First-principles data

## ordered Cd0.5Hg0.5S0.5Te0.5 (R3m, no. 160), +3% biaxial strain in the (0001) plane, other dimensions held
Stillinger-Weber (force field) results
remark: without LO-TO splitting
highest-frequency Γ mode without LO–TO splitting: 305 cm⁻¹

## CdZn4S3Se2 (R3m)
PBEsol results
remark: without LO-TO splitting
highest-frequency Γ mode without LO–TO splitting: 335 cm⁻¹

## B2LaO6Sc (R-3, no. 148), +0.75% uniaxial strain along [11-20]
r²SCAN results
average volume per atom: 11.9 Å3/atom

## CuAu-ordered Ga2AsSb (P-4m2)
SCAN results
E_f: -0.24 eV/atom

## PbS2Zn (R3m, no. 160)
HSE06@PBE results
computed bandgap: 1.28 eV

## PtTl4 (Im-3m, no. 229)
PBEsol results
average volume per atom: 28.1 Å3/atom

## KLuS2 (R-3m, no. 166), +3% biaxial strain in the (10-10) plane, other dimensions held
r²SCAN results
E_strain: 15.43 meV atom⁻¹
mean in-plane stress (negative in compression): 3.104 GPa

## ordered In0.25Ga0.75Te (P3m1, no. 156)
rVV10 results
remark: without LO-TO splitting
highest-frequency Γ mode without LO–TO splitting: 259 cm⁻¹

## BaHf2O6Sn (P4/mmm, no. 123)
PBE results
mass per unit volume: 8.140 g/cc
avg. NN distance r_NN: 2.249 angstrom
cell length a: 4.167 angstrom
unit-cell edge length c: 8.329 angstrom
average of the 12 shortest interatomic distances from the Sn site: 2.939 angstrom

## O2Si (P212121, no. 19), +1.5% biaxial strain in the (100) plane
PBE results
average volume per atom: 15.8 Å3/atom
lab value: unstrained O2Si (P212121): volume 15.57 Å³/atom (diffraction)

## ordered Cd0.8Zn0.2Te (Imm2, no. 44), -3% biaxial strain in the (001) plane, other dimensions held
PET-OMAD-S (machine-learned potential) results
E_strain: 17.80 meV atom⁻¹
mean in-plane stress (negative in compression): -3.083 GPa

## AsAuCu2S4 (P-42m, no. 111)
PET-MAD-S 1.6 (machine-learned potential) results
average volume per atom: 19.5 Å3/atom

## AlCoNi (P3m1, no. 156)
PBE results
net magnetic moment μ: 0.45 μB/atom

## AgBiCuSn (Pmm2, no. 25)
PBEsol results
remark: doubtful: it includes the strain energy of another functional's geometry
E_f: 0.05 eV/atom

## GeN2OSi (Cc, no. 9)
HSE06@PBE results
computed bandgap: 5.42 eV

## Mn2NiO3 (P-3m1, no. 164)
PBE+U results
maximum atom-resolved spin moment: 4.487 μB